First-principles data

- monoclinic BaC4O4 [#12]: r²SCAN+rVV10 magnetization M 0.0 μB per atom
- CuBe2Al [Fm-3m]: DFT (r2SCAN) mass per unit volume 4.25 g/cm3, cohesive energy (E_coh) 3.67 eV per atom, total density of states (TDOS) at EF 0.245 per eV per atom
- monoclinic TlCrGeS4 [#10]: DFT (r2SCAN) effective mass of electrons 0.48 m_0
- orthorhombic K2BC3N3 [#43]: r²SCAN+rVV10 E_form -0.3 eV per atom
- CsBiNb2O7 [Pmc21]: hybrid DFT (HSE06) volume per atom 16 Å^3/atom
- rhombohedral ScOCl [#166]: DFT (r2SCAN) volume per atom 17 Å^3/atom
- monoclinic BaCO3 [P21/m]: DFT (r2SCAN) mass per unit volume 4.18 g/cm3, energy relative to the most stable decomposition products 15 meV per atom, cohesive energy (E_coh) 6.07 eV per atom [observed: BaCO3 (witherite, Pnma): density 4.3 g/cm³]
- double perovskite Ba2ScSbO6: DFT (r2SCAN) low-frequency dielectric constant 20 [observed: Ba2ScSbO6 (tetragonal): static permittivity 24.3 (at 1 MHz)]
- CaGa2As2 [R-3m]: hybrid DFT (HSE06) volume per atom 23 Å^3/atom
- YZrSi [P4/nmm]: DFT (r2SCAN) volume per atom 23 Å^3/atom
- LiPtH2 [P4/mmm], element: H: PBEsol, harmonic PBEsol rms displacement of H along one axis at 298 K 0.185 Å
- orthorhombic Li6TiSi2O9 [#36]: DFT (r2SCAN) mass per unit volume 2.64 g/cm3, energy relative to the most stable decomposition products 30 meV per atom
- orthorhombic YC [#62]: DFT (r2SCAN) E_form -0.3 eV per atom
- AgSbO3 [Fd-3m]: r²SCAN, of the electrons alone refractive index 2.061, birefringence magnitude 0.000
- double perovskite Ba2CaWO6 [#225]: hybrid DFT (HSE06) volume per atom 15 Å^3/atom [observed: Ba2CaWO6 (I4/m): volume 14.76 Å³/atom (diffraction)]
- orthorhombic PrPtCd4 [#63]: DFT (r2SCAN) volume per atom 23 Å^3/atom
- rhombohedral LiSi6S [#166]: hybrid DFT (HSE06) calculated minimum vertical gap between the valence and conduction bands 2.04 eV
- TiSb2 [I4/mcm]: DFT (r2SCAN) mass per unit volume 7.44 g/cm3, energy relative to the most stable decomposition products -39 meV per atom, cohesive energy (E_coh) 3.68 eV per atom, total density of states (TDOS) at EF 0.18 per eV per atom
- MgCN2 [R-3m]: hybrid DFT (HSE06) calculated band gap 5.0 eV
- hexagonal BaPbSn4 [#191]: r²SCAN, from the optical spectrum Drude plasma frequency 6.07 eV
- trigonal Ca2CuBe2As3 [#156]: r²SCAN+rVV10 E_form -0.8 eV per atom
- SrSi2B2O8 [Pnma]: DFT (r2SCAN) high-frequency dielectric constant 2.69
- rhombohedral CsTe2O6 [#166]: DD-r²SCANH with spin-orbit coupling difference between the lowest direct and fundamental band gaps (E_dir − Eg) in DD-r2SCANH 0.00 eV
- tetragonal ZnSO4 [#82]: hybrid DFT (HSE06) calculated minimum vertical gap between the valence and conduction bands 7.23 eV
- rhombohedral NaBiTi2O6 [#146]: r²SCAN+rVV10 magnetization M 0.0 μB per atom
- AgTaO3 [R-3c]: r²SCAN+rVV10 volume per atom 12 Å^3/atom [observed: AgTaO3 (R3c): volume 12.10 Å³/atom (diffraction)]
- monoclinic ThTe2I2 [#12]: an independent-particle absorption spectrum (r²SCAN+D4, shifted to HSE06's gap) independent-particle electronic dielectric constant 6.40, zero-frequency birefringence at the independent-particle level 0.461, static refractive index in the independent-particle approximation 2.53, calculated offset of the absorption edge above Eg 0.54 eV
- CsCaTaO4 [P21/m]: DFT (r2SCAN) magnetization M 0.0 μB per atom
- hexagonal BaSrNi2O6 [#187]: r²SCAN+U+rVV10 E_form -1.9 eV per atom
- orthorhombic NaAlBr4 [#63]: r²SCAN+rVV10 low-frequency dielectric constant 8
- trigonal CaZn2P2 [#164]: r²SCAN, of the electrons alone, at long wavelengths birefringence magnitude 0.059, refractive index 3.106
- trigonal Bi2Po [#164]: DFT (r2SCAN) mass per unit volume 9.30 g/cm3, energy relative to the most stable decomposition products 6 meV per atom, cohesive energy (E_coh) 2.34 eV per atom, total density of states (TDOS) at EF 0.04 per eV per atom